Calculated properties

r2SCAN+rVV10 run on Na5Sc2Sb3Se10 in R-3m, no spin finished: formation energy = -1.17 eV/atom
DFT-r2SCAN run on Ni3Sn in Pmmn finished: density = 9.77 g/cm³, energy above competing phases = 14 meV/atom, cohesive energy = 4.43 eV/atom, states at Fermi level = 0.57 per eV per atom
DFT-r2SCAN run on KSc₂Hf₃B₈O₂ in No. 166 finished: elongation of the equilibrium shape = 1, share of the equilibrium shape on its main form of face = 72 %, sphericity of the equilibrium shape = 0.61
r2SCAN+rVV10 run on MoGa₆Al₇Sb₆As₇O in No. 1 finished: bulk modulus = 59 GPa
derived from HSE06, and from the study of doping limits (r2SCAN, against HSE06's band edges) run on CuInSiS4 in I-4 finished: span between the two doping limits = 1.61 eV
DFT-r2SCAN run on garnet-type Ca₃Zn₃Te₂O₁₂ finished: electronic permittivity by r2SCAN = 3.63
DFT-r2SCAN run on SrGe₄O₉ in No. 150 finished: volume = 12.8 Å³/atom; vs experiment: volume = 12.60 Å³/atom (293 K, diffraction)
r2SCAN+rVV10 run on Cs₅AgP₂ in No. 194 finished: net magnetic moment = 0.00 μB/atom
RPBE run on ZrTiSi4 in Amm2, slab: large finished: adsorption energy of H by RPBE = -0.44 eV
DFT-r2SCAN run on Ag₄Hg₄V₃O₁₂(AsO₄) in No. 5 finished: density = 7.04 g/cm³, energy above competing phases = 2 meV/atom, cohesive energy = 4.01 eV/atom
DFT-r2SCAN run on ThPd₃ in No. 166 finished: net magnetic moment = 0.00 μB/atom
DFT-r2SCAN run on Co₄AlSi₃ in No. 146 finished: volume = 10.9 Å³/atom
DFT-r2SCAN run on UZr₂C₃ in No. 71, (103) surface (remark: on (103), N next to U, H to C) finished: energy of NH3's fragments side by side in r2SCAN = -0.79 eV
r2SCAN+D4 run on V4Sb7Se17 in P1 finished: density = 5.51 g/cm³, states at Fermi level = 0.058 per eV per atom
DFT-PBEsol run on Zr4Ru7Si2Sb2 in Cmm2 finished: formation energy = -0.60 eV/atom
r2SCAN+rVV10 run on LiCa₃AlAs₂S₂ in No. 10, neutral S vacancy finished: change of the net moment by a vacancy = 0.00 μB
DFT-r2SCAN run on Ti₂V₃CrB₂C₄ in No. 38, (001) surface, slab: large finished: adsorption energy of F by r2SCAN = -0.31 eV
DFT-r2SCAN run on Pd₃B in No. 167 finished: net magnetic moment = 0.00 μB/atom
DFT-r2SCAN run on KNa₂VO₄ in No. 121 finished: computed band gap = 4.32 eV
r2SCAN+rVV10 run on NaBiTeSe in No. 160 finished: density = 6.22 g/cm³, energy above competing phases = 6 meV/atom, cohesive energy = 2.97 eV/atom
r2SCAN+rVV10 run on La2MgO2Se2 in P42/nmc finished: bulk modulus = 71 GPa
DFT-r2SCAN run on SrCu₂Si₂ in No. 139, (101) surface finished: surface energy = 1.14 J/m2
DFT-r2SCAN run on La₂Mo₆S₉ in No. 2, neutral S vacancy, S-rich finished: formation energy = 3.42 eV
DFT-r2SCAN run on Mg2NiPt in Fm-3m (remark: the magnetic order is undecided) finished: net magnetic moment = 0.00 μB/atom